First-principles data

With r2SCAN, we obtain for quartz (SiO₂) (space group P3₂21) (+1% biaxial strain in the (0001) plane) an E_strained − E_unstrained of 0.346 meV per atom and a mean in-plane stress (negative in compression) of 0.883 GPa. With PBEsol, we obtain for HfSiC₂ (space group R3m) (+3% biaxial strain in the (0001) plane) a (0001) out-of-plane strain of -1.624 %. With MACE-MPA-0 (machine-learned potential), we obtain for TlTe (space group I4/mcm) (-1% biaxial strain in the (100) plane) a V/N of 34.5 Å³ per atom. Experiment gives unstrained TlTe (I4/mcm) a volume of 32.37 Å³/atom (diffraction). Calculations on ZrCd (space group P4/nmm) with PBEsol yield a V/N of 21.1 Å³ per atom. Calculations on ordered Ta₀.₈Nb₀.₂C (space group P6̄m2) with PBEsol yield an enthalpy of formation of -0.25 eV/atom. Calculations on LiBiO3 (space group R-3c) (-1% biaxial strain in the (0001) plane) with MACE-MPA-0 (machine-learned potential) yield an E_strained − E_unstrained of 1.540 meV per atom and a mean in-plane stress (negative in compression) of -1.987 GPa. With PBEsol, we obtain for ordered AlSb₀.₇₅P₀.₂₅ (space group P4̄3m) (-1% biaxial strain in the (001) plane) an E_strained − E_unstrained of 1.571 meV per atom and a mean in-plane stress (negative in compression) of -0.925 GPa. Calculations on cubic BaTiO₃ (space group Pm3̄m) with PBE (remark: doubtful) yield an orientationally averaged effective hole mass (harmonic average) of 1.169 m0. Calculations on ordered TaSi₁.₅Ge₀.₅C₂ (space group P3m1) with LAK yield a N(E) within ~0.2 eV of E_F of 0.408 states/eV per atom. With PBE, we obtain for hexagonal NbB₂ an enthalpy of formation of -0.72 eV/atom. As measured, NbB2 (P6/mmm) has a formation enthalpy of -198 kJ/mol (298 K, calorimetry). With PBEsol, we obtain for MnAl (space group Pm3̄m) (on the lattice of MnPt) a magnetic moment per atom of 1.33 μ_B/atom. Calculations on WVS2Se2 (space group P-3m1) with PBE+D3(BJ) yield a ρ of 6.922 g/cc, a ⟨d_NN⟩ of 2.418 Å, a lattice constant a of 3.214 Å, a lattice parameter c of 24.50 Å and a ⟨d⟩ from the V site to its 6 NNs of 2.410 Å. Calculations on Pd₂CuSn (space group P6̄m2) with PET-OMat-S (machine-learned potential) yield an enthalpy of formation of -0.18 eV/atom. Calculations on ordered PtNiSi₀.₅Ge₁.₅ (space group Pm) (+3.6% uniaxial strain along [010]) with PBE yield a N(E) within ~0.2 eV of E_F of 0.345 states/eV per atom, an E_strained − E_unstrained of 6.051 meV per atom and a tension-positive uniaxial stress of 3.513 GPa. With HSEsol, we obtain for Ge₂Sc₂Te₅ (space group P3̄m1) (-2.4% biaxial strain in the (0001) plane) a theoretical smallest direct gap of 1.171 eV. Calculations on SiC2 (space group P-3m1) (+0.5% biaxial strain in the (0001) plane) with optB86b-vdW yield a V/N of 9.3 Å³ per atom. Calculations on Al2TeSe (space group P4/mmm) with PET-MAD-S 1.6 (machine-learned potential) yield an enthalpy of formation of 0.08 eV/atom. With PBE, we obtain for Cu₂MgSiO₄ (space group P3̄m1) (remark: doubtful) a N(E) within ~0.2 eV of E_F of 0.352 states/eV per atom. Calculations on B1 HfN with PBE yield a c44 of 119.5 GPa, a Voigt-Reuss-Hill Poisson ratio ν_VRH of 0.255, a polycrystalline longitudinal elastic wave velocity v_l of 5.939 km/s, a speed of sound (shear waves, polycrystal) of 3.404 km/s and a Debye temperature from elastic wave velocities of 496.6 K. In the lab, it shows a C44 of 150 GPa (rock salt), a Poisson's ratio of 0.28 (sound velocity) and a Debye temperature of 421 K (calorimetric). Calculations on MnIrGa₂ (space group P4/mmm) with PBEsol yield a N(E) within ~0.2 eV of E_F of 0.380 states/eV per atom, an average band velocity magnitude at E_F of 5.548 10⁵ m/s, a spin polarization ratio near the Fermi energy of -11.35 % and a maximum local spin moment of 2.374 Bohr magnetons. With rVV10, we obtain for NiAgCu2In2 (space group P-6m2) a N(E) within ~0.2 eV of E_F of 0.325 states/eV per atom. Calculations on cubic K2SnBr6 (space group Fm-3m) (-0.8% biaxial strain in the (001) plane) with r2SCAN yield a theoretical smallest direct gap of 1.545 eV. Calculations on ordered GeS₀.₂₅Se₀.₅Te₀.₂₅ (space group Pm) (+0.75% biaxial strain in the (001) plane) with rVV10 (remark: without LO-TO splitting) yield a highest Γ-point phonon frequency of 273 cm⁻¹. With PET-OMAD-S (machine-learned potential), we obtain for CuSe3 (space group P4/mmm) a c44 of 1.57 GPa and a Voigt-Reuss-Hill Poisson ratio ν_VRH of 0.341.